Simulation summary

Task: estimate the HISS result for RuPt2Au in P4/mmm, no. 123.
Answer: computed band gap 0.00 eV

Q: What does r²SCAN give for Mg5S3Te2 in Imm2?
A: The computed band gap is 2.36 eV.

Q: What does HSE give for CuZnSn2Sb4 in I-4, no. 82 (pressurized to 4.5 GPa)?
A: The computed band gap is 0.00 eV.

Task: estimate the HSE result for Ca2PtGaO6 in R-3, no. 148 (pressurized to 4 GPa).
Answer: computed band gap 0.00 eV

Q: What does LAK give for CuPO4 in I-4, no. 82 (keeping the CuAsO4 lattice)?
A: The computed band gap is 0.45 eV.

Task: estimate the GGA-PBEsol result for NbCoSi in F-43m, no. 216 (uniaxially strained by +4.5% along [111], zero transverse strain).
Answer: computed band gap 0.85 eV

Task: estimate the HISS result for FePt5 in Cmmm, no. 65.
Answer: computed band gap 0.00 eV

Q: What does rev-vdW-DF2 give for TaPt2S3Se3 in Cm?
A: The computed band gap is 0.00 eV.

Q: What does HISS give for α-CuGaO2 (+0.8% uniaxial deformation along [0001])?
A: The computed band gap is 3.33 eV.
As measured, unstrained CuGaO2 (R-3m) has a band gap of 2.55 eV (powder, optical absorption).

Q: What does r²SCAN give for SrLa2SnO6 in R3, no. 146 (pressurized to 4 GPa)?
A: The computed band gap is 4.39 eV.

Task: estimate the r²SCAN result for Ga4SnSb2Se in I-42m.
Answer: computed band gap 0.27 eV

Q: What does r²SCAN give for NbNiAs in P-62m, no. 189 (keeping the MoNiAs lattice)?
A: The computed band gap is 0.00 eV.

Task: estimate the GGA-PBEsol result for BaCd2O3 in Immm.
Answer: computed band gap 0.30 eV

Task: estimate the LDA+SOC result for InBPSb in R3m, no. 160 (uniaxially strained by -1.5% along [0001], zero transverse strain).
Answer: computed band gap 0.33 eV

Q: What does HSEsol give for Mn2AlGe in I4mm, no. 107 (uniaxially strained by +2% along [110], zero transverse strain)?
A: The computed band gap is 0.00 eV.

Q: What does LDA give for Cu2CdSiS2Te2 in C2, no. 5 (uniaxially strained by +2% along [001], zero transverse strain)?
A: The computed band gap is 0.53 eV.